Computed values

trigonal indium aluminum antimonide (InAl$_{5}$Sb$_{6}$) (P3m1, trigonal), point defect Sn$_{In}$, on 1 of 4 sublattice sites
functional: LDA
remark: doubtful: it includes the strain energy of another functional's geometry
ΔE$_{sub}$: 0.98 eV

La8As3NS3 (R-3m)
functional: GGA-PBEsol
N(E) within ~0.4 eV of E$_{F}$: 0.617 states/eV per atom

tetragonal intermetallic V$_{2}$Al$_{3}$ (P4/m, tetragonal)
functional: r²SCAN
atomic volume: 14.3 Å³ per atom

W2ReS4Se2 (Cm)
functional: HSE06+D3(BJ)
N(E) within ~0.2 eV of E$_{F}$: 0.292 states/eV per atom

natisite-type TiNa$_{2}$GeO$_{5}$, point defect H$_{i}$ (q = 0), relative to the pure elements, supercell of 36 atoms
functional: GGA-PBEsol
ΔE$_{f}$: 1.79 eV

tetragonal Ni$_{2}$PdGe$_{2}$Si (P4mm, tetragonal)
functional: LDA
N(E) within ~0.4 eV of E$_{F}$: 0.445 states/eV per atom

monoclinic Ge$_{3}$Te$_{4}$ (C2/m, monoclinic), (110) slab, 11.4 Å slab
functional: r²SCAN
work function Φ: 4.89 eV

monoclinic ordered Hf$_{0.25}$Zr$_{0.25}$Ti$_{0.5}$Se$_{2}$ (C2/m, monoclinic), isolated sheet, thickness 1 layer
functional: rVV10
computed energy band gap: 0.00 eV

orthorhombic calcium gold silver nitride (Ca$_{4}$AuAgN$_{2}$) (Amm2, orthorhombic), (010) slab, 7.0 Å slab
functional: r2SCAN+D3(BJ)-ATM
VBM depth below vacuum: 3.23 eV

orthorhombic Ga$_{2}$GeO$_{5}$ (Pnnm, orthorhombic), point defect Se$_{O}$ (site 2 of 4), on 1 of 20 sublattice sites
functional: optB86b-vdW
remark: doubtful: it includes the strain energy of another functional's geometry
ΔE$_{sub}$: 3.87 eV

monoclinic barium indium germanide (Ba$_{3}$In$_{4}$Ge$_{2}$) (C2/m, monoclinic), (010) slab, 9.5 Å slab
functional: GGA-PBEsol
work function Φ: 3.36 eV

TiPdP (Pnma), (001) surface, 7.3 Å film
functional: GGA-PBEsol
work function Φ: 3.86 eV

Mo5Pt4 (I4/mmm), (110) surface, 11.8 Å film
functional: LDA
computed energy band gap: 0.00 eV

monoclinic tin chloride (SnCl$_{2}$) (C2/m, monoclinic), isolated sheet, thickness 1 layer
functional: rVV10
CBM effective mass: 0.48 mₑ

monoclinic Pb$_{6}$S$_{2}$Se$_{3}$Te (C2/m, monoclinic)
functional: PET-MAD-S 1.6 (machine-learned potential)
bulk modulus B$_{0}$: 34 GPa

tetragonal intermetallic Ag$_{3}$Cu (P4/nmm, tetragonal)
functional: PET-OMAD-S (machine-learned potential)
bulk modulus B$_{0}$: 122 GPa

orthorhombic ordered Cd$_{0.4}$Hg$_{0.6}$S$_{0.6}$Se$_{0.4}$ (Imm2, orthorhombic)
functional: HSE
computed width of the largest electronic gap close to E$_{F}$: 0.725 eV
computed HOMO-LUMO gap: 0.725 eV

monoclinic intermetallic Pt$_{4}$Ni$_{3}$Al$_{2}$ (C2/m, monoclinic), point defect Pd$_{Pt}$ (next to 4 Al, 4 Ni and 4 Pt), on 1 of 16 sublattice sites
functional: r²SCAN
ΔE$_{sub}$: 0.18 eV

rhombohedral intermetallic CuAl$_{4}$ (R$\bar{3}$m, rhombohedral), (10$\bar{1}$1) slab, 9.7 Å slab
functional: HSE
N(E) within ~0.2 eV of E$_{F}$: 0.248 states/eV per atom

orthorhombic cesium mercury gallium selenide (CsHg$_{2}$GaSe$_{4}$) (I222, orthorhombic), (010) slab, 12.4 Å slab
functional: r²SCAN
surface formation energy: 0.13 J/m2

LiHSe (Cc)
functional: WC
computed width of the largest electronic gap close to E$_{F}$: 2.743 eV
computed HOMO-LUMO gap: 2.743 eV

triclinic gallium aluminum arsenide (Ga$_{4}$Al$_{3}$As$_{7}$) (P1, triclinic), point defect Zn$_{Ga}$ (site 2 of 2), on 1 of 8 sublattice sites
functional: GGA-PBEsol
remark: doubtful
ΔE$_{sub}$: 0.77 eV

orthorhombic strontium zinc oxide (SrZnO$_{2}$) (Pna2$_{1}$, orthorhombic)
functional: GGA-PBEsol
atomic volume: 15.5 Å³ per atom
experiment: SrZnO2 (Pnma): volume = 13.90 Å³/atom (diffraction)

cubic intermetallic LaYZnAl (F$\bar{4}$3m, cubic), point defect V$_{La}$ (q = 0), 32-atom simulation cell
functional: TPSS
N(E) within ~0.4 eV of E$_{F}$: 0.809 states/eV per atom

YZnRhGe2 (I-4m2), (100) surface, 4.0 Å film
functional: r2SCAN+rVV10
N(E) within ~0.2 eV of E$_{F}$: 0.465 states/eV per atom

monoclinic In$_{2}$Si$_{2}$O$_{7}$ (C2/m, monoclinic), point defect Ga$_{Si}$, on 1 of 8 sublattice sites
functional: r2SCAN+rVV10
net spin magnetisation per cell: 1 μ_B
largest local magnetic moment (spin contribution): 0.374 μ_B

trigonal intermetallic Rh$_{7}$Co$_{2}$ (P$\bar{3}$1m, trigonal), (0001) slab, 12.8 Å slab
functional: r2SCAN+rVV10
remark: not the ground state
magnetic moment per atom: 0.90 μB/atom

hexagonal magnesium vanadium aluminum carbide (MgV$_{4}$AlC$_{2}$) (P$\bar{6}$m2, hexagonal)
functional: r²SCAN
formation enthalpy: -0.47 eV atom⁻¹

cubic aluminum nitride (AlN) (F$\bar{4}$3m, cubic), point defect Co$_{Al}$, with 3.7% cobalt
functional: HSE
remark: doubtful
computed width of the largest electronic gap close to E$_{F}$: 2.141 eV
experiment: undoped AlN (zincblende, F-43m): band gap = 5.34 eV

monoclinic BiSn$_{2}$Sb$_{3}$Te$_{8}$ (Cm, monoclinic), point defect V$_{Te}$ (q = 0) (site 6 of 8), 42-atom simulation cell
functional: HSE
computed width of the largest electronic gap close to E$_{F}$: 0.271 eV
computed HOMO-LUMO gap: 0.271 eV

TlZnCl3 (C2/m), neutral Tl vacancy, 30-atom cell, from the pure elements
functional: HSE
remark: doubtful: it includes the strain energy of another functional's geometry
ΔE$_{f}$: 3.07 eV

tetragonal cesium calcium fluoride (Cs$_{4}$CaF$_{5}$) (I4/m, tetragonal), point defect V$_{F}$ (q = 0) (next to 2 Ca), 30-atom simulation cell
functional: HSE
N(E) within ~0.4 eV of E$_{F}$: 0.189 states/eV per atom